Computed values

| crystal | space group | system | functional | remark | result | measured |
|---|---|---|---|---|---|---|
| CaO₄SrTi | Cmcm | - | EV93 | doubtful | harmonic mean of the directional hole effective masses 1.516 m_e | - |
| Tl2GeBr3Cl2I | Cm | on the lattice of Cs2GeBr3Cl2I | DFT-HSE06 | - | CBM effective mass 0.57 m_e | - |
| CuAl3P2S2 | P-4m2 | - | SCAN+rVV10 | - | volume per atom 19.2 Å³ per atom | - |
| ordered In₀.₅Al₀.₅Cl₃ | C2 | +1.5% strain along the [100] axis, no transverse cell relaxation | rev-vdW-DF2 | - | energy at which optical absorption first reaches 10 per micrometre 3.892 eV; reflectance at 589 nm 11.26 %; refractive index at 589 nm 2.010; Im(ñ) at 589 nm 0.000; refractive index at 193 nm 2.225; Im(ñ) at 193 nm 0.411 | - |
| CoMgMnPt | F4̄3m | - | DFT-PBEsol | - | net magnetic moment μ 1.04 Bohr magnetons per atom | - |
| thoreaulite (O₆SnTa₂) | - | -2% [010] uniaxial strain | DFT-HSE06 | - | calculated smallest direct gap 3.093 eV; energy relative to the unstrained structure 2.492 meV/atom; uniaxial stress σ (positive in tension) -3.009 GPa | - |
| AgBiC₂Zr₄ | P6̄m2 | - | MACE-MPA-0 (machine-learned potential) | without LO-TO splitting | top zone-centre optical mode 446 cm-1 | - |
| AlCd₄O₇Sc | P6₃/mmc | - | DFT (LDA) | doubtful: the gap is so narrow that the bands may be inverted | CBM effective mass 0.17 m_e | - |
| CuGaNiPt | P4/nmm | - | DFT-r2SCAN | - | near-Fermi-level density of states (DOS, window half-width ≈ 0.2 eV) 0.387 states/eV per atom | - |
| GaLa₂N₆Sc₃ | Pm | - | evGW@r²SCAN | - | calculated energy band gap 0.82 eV | - |
| Ti4WCu3 | P4/mmm | -4.5% biaxial strain in the (100) plane | CHGNet 0.3.0 (machine-learned potential) | - | energy relative to the unstrained structure 10.39 meV/atom; direction-averaged in-plane stress σ_ip (positive for tension) -2.255 GPa | - |
| Al₂Cu₂NiPtTa₂ | P4̄m2 | - | vdW-DF | - | calculated energy band gap 0.00 eV | - |
| Ba2ZnBi2 | Ibam | +2.4% uniaxial strain along [010] | DFT-HSE06 | - | volume per atom 38.5 Å³ per atom | unstrained Ba2ZnBi2 (Ibam): volume = 36.96 Å³/atom (200 K, diffraction) |
| As6S2Te7 | C2/m | - | rev-vdW-DF2 | - | volume per atom 26.7 Å³ per atom | - |
| alpha-ferric oxide | R3̄c | - | rigid-ion Morse (force field) | - | volume per atom 9.5 Å³ per atom | volume = 10.06 Å³/atom (diffraction) |
| B2Al4P3Sb3 | P-4m2 | - | DFT-HSE06 | - | calculated energy band gap 0.35 eV | - |
| CCr₂Sr₄ | I4₁/amd | - | DFT-PBEsol | not the ground state | volume per atom 31.8 Å³ per atom | - |
| Cu2HgSnSTe3 | Cm | +2% uniaxial strain along [010] | DFT-HSE06 | doubtful | calculated smallest direct gap 0.387 eV | - |
| Fe4Pt3Mn | C2/m | - | PET-OMat-S (machine-learned potential) | - | frequency of the lowest Γ-point optical mode (negative values denote imaginary frequencies) 85.59 cm-1 | - |
| vanadium dioxide | Fm3̄m | - | PBEsol+DMFT | - | largest lasting magnetic moment of any d shell in the paramagnetic regime 1.012 μ_B; maximum short-time (τ = 0) d-shell moment 1.554 μ_B | - |
| AlGa₂N₃Zr₆ | C2/m | - | DFT (LDA) | - | near-Fermi-level density of states (DOS, window half-width ≈ 0.4 eV) 0.383 states/eV per atom | - |
| SeO2 | Pmc21 | +2% biaxial strain in the (010) plane, other dimensions held | DSH | - | energy at which optical absorption first reaches 10 per micrometre 6.938 eV; reflectance at 589 nm 9.420 %; refractive index at 589 nm 1.886; Im(ñ) at 589 nm 0.000; refractive index at 193 nm 2.424; Im(ñ) at 193 nm 0.000 | unstrained SeO2 (P42/mbc): refractive index = 1.76 (at 589 nm) |
| titanium(III) sulfide | R3̄ | +1.5% [112̄0] uniaxial strain | r²SCAN+D3(BJ)-ATM | - | near-Fermi-level density of states (DOS, window half-width ≈ 0.2 eV) 0.582 states/eV per atom; energy relative to the unstrained structure 1.800 meV/atom; uniaxial stress σ (positive in tension) 2.117 GPa | - |
| silver gallium telluride | Ima2 | - | PET-OMAD-S (machine-learned potential) | - | volume per atom 30.4 Å³ per atom | AgGaTe2 (I-42d): volume = 29.51 Å³/atom (diffraction) |